DFT results

We ran DFT-PBEsol on LaAg2Zn (R-3m) and found that its resistivity at 300 K is 37.5 μΩ cm.
In experiments on Ni2LaP2 (I4/mmm), the resistivity is 152 μΩ cm (polycrystal, 300 K, four-probe ac). When Ni2LaP2 (I4/mmm, No. 139) is calculated with DFT-r2SCAN, the resistivity at 300 K is 32.7 μΩ cm.
When Ag5ZrSb (P4/mmm, No. 123) is calculated with DFT-PBEsol, the resistivity at 300 K is 36.5 μΩ cm.
We ran DFT-PBEsol on AlVTa2N2 (P4/nmm, No. 129) and found that its resistivity at 300 K is 43.9 μΩ cm.
We ran DFT-r2SCAN on VWSiN (Pmm2, No. 25) (remark: doubtful) and found that its resistivity at 300 K is 58.4 μΩ cm.
We ran DFT-r2SCAN on InZnV4N2 (P-6m2, No. 187) and found that its resistivity at 300 K is 41.4 μΩ cm.
When ZnCuPdCa (R3m, No. 160) is calculated with DFT-PBEsol, the resistivity at 300 K is 8.7 μΩ cm.
When SnPd5Ge (P4/mmm, No. 123) is calculated with DFT-PBEsol, the resistivity at 300 K is 11.7 μΩ cm.
As measured, PdCu (Pm-3m) has a resistivity of 5.48 μΩ cm (polycrystal, 295 K, resistometry). We ran DFT-r2SCAN on B2 PdCu (Pm-3m) and found that its resistivity at 300 K is 3.7 μΩ cm.
When ZrTaN2 (P-62m, No. 189) is calculated with DFT-r2SCAN, the resistivity at 300 K is 31.0 μΩ cm.
We ran DFT-PBEsol on MoWGeSi3 (P4/mmm, No. 123) and found that its resistivity at 300 K is 15.4 μΩ cm.
When Ga3Zn3Ti (R-3m, No. 166) is calculated with DFT-PBEsol, the resistivity at 300 K is 15.9 μΩ cm.